Simulation summary

crystal, symmetry, case, theory, remark, result, expt.
CdI2-type silicon(IV) sulfide, "P-3m1, No. 164", at p = 8 GPa, rev-vdW-DF2, -, volume 15.9 Å3/atom, SiS2 (I-42d) at ambient pressure: volume 21.34 Å³/atom (diffraction)
In₄NAs₂Sb, "R3m, No. 160", uniaxial strain ε = -3% along [0001], GGA-PBEsol, -, "electronic density of states near the Fermi level (within about 0.2 eV) 0.126 states/eV per atom; E_strained − E_unstrained 7.391 meV/atom; σ (uniaxial, tension positive) -2.797 GPa", -
BiPTe, "Pnma, No. 62", -, GGA-PBEsol, -, elastic-constant Debye temperature TD 182.9 K, -
NaAcFeH₆, "P3m1, No. 156", -, GGA-PBEsol, -, lowest optical-branch frequency at the BZ center (negative for an imaginary mode) 144.4 cm⁻¹, -
TaPd2Cu, P4/mmm, on the lattice of TaAu2Cu, r2SCAN meta-GGA, -, electronic density of states near the Fermi level (within about 0.2 eV) 0.580 states/eV per atom; ⟨vF⟩ 4.607 10⁵ m/s, -
zinc monoxide, "P3m1, No. 156", -, M08-HX, -, strong-absorption onset (α = 10 μm⁻¹) 6.019 eV; R at 589 nm 6.910 %; real part of the complex refractive index at 589 nm 1.713; extinction coefficient at 589 nm 0.000; real part of the complex refractive index at 193 nm 1.938; extinction coefficient at 193 nm 0.312, "ZnO (phase not stated): refractive index 1.99 (at 589 nm, single value)"
Pt₂AgNiSi₄, "Pm, No. 6", "(001) biaxial strain, ε = +3%", MACE-MPA-0 (machine-learned potential), -, E_strained − E_unstrained 13.81 meV/atom; direction-averaged in-plane stress σip (positive for tension) 4.666 GPa, -
HfTiBr6, P-31m, +4.5% biaxial strain in the (11-20) plane, MGGAC, "doubtful: the cells may be in different spin or electronic states, so their differences needn't come from the stated change", magnetic moment per atom 0.25 Bohr magnetons per atom, -
Cs₂Na₂HfTe₄, "C222, No. 21", -, HSE06 hybrid DFT, -, calculated direct band gap 2.919 eV, -
In₄AlP₄Sb, "Imm2, No. 44", "(001) biaxial strain, ε = -1.5%", GGA-PBEsol, -, strong-absorption onset (α = 10 μm⁻¹) 2.020 eV; R at 589 nm 36.93 %; real part of the complex refractive index at 589 nm 4.023; real part of the complex refractive index at 193 nm 1.020; extinction coefficient at 193 nm 2.381, -
MgZrN₂, "I4₁/amd, No. 141", -, PET-MAD-S 1.6 (machine-learned potential), -, volume 11.4 Å3/atom, -
Li2MgSiS4, I-4, +1% biaxial strain in the (001) plane, PET-MAD-S 1.6 (machine-learned potential), -, E_strained − E_unstrained 0.494 meV/atom; direction-averaged in-plane stress σip (positive for tension) 0.384 GPa, -
Al₅N₃As₂, "I4/mmm, No. 139", -, SOGGA, -, electronic density of states near the Fermi level (within about 0.2 eV) 0.181 states/eV per atom, -
LiAuF₂, "R-3m, No. 166", -, HSE06 hybrid DFT, -, calculated direct band gap 3.691 eV; hole effective mass (harmonic mean over directions) 0.534 m_0, -
MgAgScSe3, Cm, -, r2SCAN meta-GGA, -, bulk modulus 50 GPa, -
C₁₃H₁₀N₄S₅, "C2, No. 5", at p = 1 GPa, r²SCAN+D3(BJ), -, calculated direct band gap 0.551 eV, -